Task: estimate the HSE06 result for Al3LiNaSbTe4 in P1.
Answer: theoretical band gap 2.6 eV

Q: What does HSE06 give for Al36AuB11N48 in P1?
A: The theoretical band gap is 1.3 eV.

Task: estimate the r2SCAN result for BeO in Pm-3n.
Answer: theoretical band gap 5.8 eV
When BeO (bromellite, P63mc) is measured, the band gap is 10.2 eV.

Q: What does HSE06 give for Ca2C3 in Pa-3?
A: The theoretical band gap is 3.0 eV.

Task: estimate the DD-RSH-CAM with spin-orbit coupling result for monoclinic copper germanium sulfide.
Answer: theoretical band gap 1.5 eV
Experiment gives it a band gap of 1.59 eV (exciton photoluminescence).

Task: estimate the r2SCAN result for Ir3Hf in P63/mmc.
Answer: theoretical band gap 0.0 eV

Q: What does HSE06 give for Al4Si2C5 in P21/c?
A: The theoretical band gap is 2.3 eV.

Q: What does DD-r²SCANH with spin-orbit coupling give for orthorhombic perovskite lanthanum scandate?
A: The theoretical band gap is 6.7 eV.
As measured, LaScO3 (Pnma) has a band gap of 6.0 eV (onset of optical conductivity).

Task: estimate the HSE06 result for Na2La2CuB3O9 in Amm2.
Answer: theoretical band gap 3.8 eV

Task: estimate the r2SCAN result for ThCr4Y8La3N20 in P422.
Answer: theoretical band gap 0.0 eV

Task: estimate the r²SCAN+U result for Ca4Ni3CrP8O28 in P1.
Answer: theoretical band gap 1.6 eV

Q: What does r²SCANh give for sodium lanthanum titanate in Pmn21?
A: The theoretical band gap is 3.5 eV.

Q: What does PBE0 give for OsC3O3ClF in P31?
A: The theoretical band gap is 5.4 eV.

Task: estimate the r²SCAN+rVV10 result for Ba2NI in R-3m.
Answer: theoretical band gap 1.3 eV

Q: What does HSE06 give for Be3Zn2MgTe6 in C2?
A: The theoretical band gap is 2.9 eV.

Q: What does r2SCAN give for TcSi23O48 in C2?
A: The theoretical band gap is 1.4 eV.

Task: estimate the HSE06 result for SnZnCs2Se4 in P2/c.
Answer: theoretical band gap 2.8 eV

Task: estimate the HSE06 result for RbB4CN3 in P-62m.
Answer: theoretical band gap 1.5 eV

Task: estimate the HSE06 result for thorium silicate in P21/c.
Answer: theoretical band gap 6.9 eV

Task: estimate the DD-RSH-CAM with spin-orbit coupling result for aluminum arsenate in P-1.
Answer: theoretical band gap 8.0 eV

Task: estimate the HSE06 result for Cu2BaO4 in C2/m.
Answer: theoretical band gap 2.9 eV

Q: What does HSE06 give for Sr4ZnPbN2 in Cmmm?
A: The theoretical band gap is 0.0 eV.

Q: What does HSE06 give for TiCu3LiS4 in P-43m?
A: The theoretical band gap is 2.6 eV.
As measured, TiCu3LiS4 (P-43m) has a band gap of 2.23 eV (powder, diffuse reflectance).

Task: estimate the HSE06 result for Cs3Bi2(PO4)3 in C2/c.
Answer: theoretical band gap 4.9 eV

Q: What does r2SCAN give for MgAg2O4 in I41/amd?
A: The theoretical band gap is 1.0 eV.

Task: estimate the HSE06 result for Pb15RhS32 in I4.
Answer: theoretical band gap 0.0 eV

Q: What does r²SCANh give for HgCu23As7PoS32 in Cm?
A: The theoretical band gap is 0.7 eV.

Task: estimate the DD-RSH-CAM with spin-orbit coupling result for InGeSe3 in P-31m.
Answer: theoretical band gap 1.6 eV

Q: What does G0W0 with spin-orbit coupling give for AlGaSc2Te6 in Cm?
A: The theoretical band gap is 1.0 eV.

Task: estimate the DD-r²SCANH with spin-orbit coupling result for Mg2LaCa4LiS8 in C2/m.
Answer: theoretical band gap 3.9 eV

Q: What does HSE06 give for Al4Hf2C5 in R-3m?
A: The theoretical band gap is 0.0 eV.

Task: estimate the HSE06 result for AgBi12Ga11O48 in C2/m (no spin).
Answer: theoretical band gap 0.4 eV